formula; space group; case; functional; remark; result; expt.
TaVN; P3m1; -; PET-OMat-S (machine-learned potential); -; "elastic stiffness coefficient c44 65.13 GPa; ν_VRH 0.328; aggregate compressional wave velocity VP 5.628 km s⁻¹; aggregate shear-wave velocity VS 2.849 km s⁻¹; Debye temperature from elastic constants 413.4 K"; -
CuC3NH4I; P-1; sheet, 2 layers; HSE06+D3; -; calculated direct gap Eg,dir 2.409 eV; -
(100) Sr2CuO2ClI surface; I4mm; 4.0 Å thick; SevenNet-l3i5 (machine-learned potential); -; surface energy γ 0.5 J/m^2; -
Au2In; I4/mcm; -; PET-OMat-S (machine-learned potential); -; "elastic stiffness coefficient c44 18.18 GPa; ν_VRH 0.366; aggregate compressional wave velocity VP 2.874 km s⁻¹; aggregate shear-wave velocity VS 1.321 km s⁻¹; Debye temperature from elastic constants 158.8 K"; -
Ba2Pd4SbBi3; C222; Si at the Bi position (4-fold site), 1/9 substitution; DFT (PBEsol); -; substitution energy -0.3 eV; -
α-silicon nitride; -; Nb at the Si position (site 2 of 2), 1/24 substitution; MS1; doubtful: differences from other cells or methods may come from unequal k-meshes, smearings or other settings; maximum local spin moment 0.703 μB; -
NbMo2; I4/mmm; -; r2SCAN meta-GGA; -; calculated band gap 0.0 eV; -
CdI2; -; sheet; r2SCAN meta-GGA; -; conduction band minimum below the vacuum level 3.7 eV; -
lithium hexahydridoplatinate(IV) (Li2PtH6); Fm-3m; (111) facet, 11.4 Å thick; optB88-vdW; doubtful: it includes the strain energy of another functional's geometry; surface energy γ 0.3 J/m^2; -
Sr3B2O6; R-3c; -; HSE06 hybrid DFT; -; "unit cell dimension a 9.025 angstrom; cell length c 12.74 angstrom"; a = 9.043, c = 12.566 Å (diffraction)
NaHCN2; Pbcm; -; HSE06 hybrid DFT; -; "calculated largest eigenvalue gap in the neighborhood of the Fermi level 5.428 eV; calculated E_gap (HOMO-LUMO) 5.428 eV"; -
Bi2Se2Te; -; S at the Se position (3-fold site) in a sheet, 25% S doping; HSE06 hybrid DFT; doubtful; VBM depth below vacuum 5.8 eV; -
ZrCu2Sn; P63/mmc; neutral Cu antisite on the Sn site, 32 atoms per supercell; r2SCAN meta-GGA; -; DOS near EF (about ±0.4 eV) 0.214 states/eV per atom; -
In2BSb3; I-4m2; -; HSE06 hybrid DFT; -; DOS near EF (about ±0.2 eV) 0.027 states/eV per atom; -
SrBiAsO5; P-1; neutral vacancy on the Sr sublattice, 32 atoms per supercell; BEEF-vdW; doubtful; "net spin magnetization integrated over the cell 0.128 μB; maximum local spin moment 0.019 μB"; -
UCu4Al8; I4/mmm; neutral U-on-Cu antisite, 26-atom cell, from the pure elements; SevenNet-l3i5 (machine-learned potential); -; formation enthalpy 1.9 eV; -